| Compound | Symmetry | System | Functional | Remark | Result | expt. |
|---|---|---|---|---|---|---|
| hexagonal WMoS4 | P-6m2 | carriers: holes | full matrix elements in PBEsol, on HSE06's bands | - | full-matrix-element hole mobility 490 cm² V⁻¹ s⁻¹ | - |
| trigonal SrCa3Al2Si6 | P-3m1 | - | anisotropic Eliashberg theory in r2SCAN | - | superconducting transition temperature from anisotropic Eliashberg theory with the r2SCAN functional 3.5 K | - |
| orthorhombic Zn2SiO4 | Pmn21 | - | r2SCAN, for one domain at 0 K | - | absolute c-axis piezoelectric strain coefficient d_33 7.6 pC/N | - |
| trigonal BeRe2O8 | P-3m1 | - | HSE06 with spin-orbit coupling where it matters, averaged at 300 K, over all directions | - | direction-averaged hole mass from HSE06 3.28 m0 | - |
| monoclinic Sr3WO6 | P21/c | - | HSE | - | theoretical band gap 4.55 eV | - |
| Na2InIrS4 | R-3m | - | r2SCANh | - | E_form -1.01 eV atom⁻¹ | - |
| monoclinic MoCrP4 | Cm | - | r²SCAN | - | bulk modulus B_0 180 GPa | - |
| Fe3CoGe4 | R3 | - | r²SCAN | - | bulk modulus B_0 133 GPa | - |
| orthorhombic SiO2 | P212121 | - | HSE | - | theoretical minimum direct energy gap 7.50 eV | SiO2 (P42/mnm): optical gap = 8.75 eV (single crystal, 290 K, optical absorption threshold) |
| (SF3)(BF4) | I-4 | (211) surface | r2SCAN+rVV10 | perhaps lowered by a distortion | E_surf 0.09 J m⁻² | - |
| rhombohedral Pt2Te3 | R-3m | - | r2SCAN+rVV10 | - | total magnetic moment per atom 0.00 μ_B/atom | - |
| Os2Si | Pnma | - | r²SCAN | - | atomic volume 13.3 Å³ per atom | - |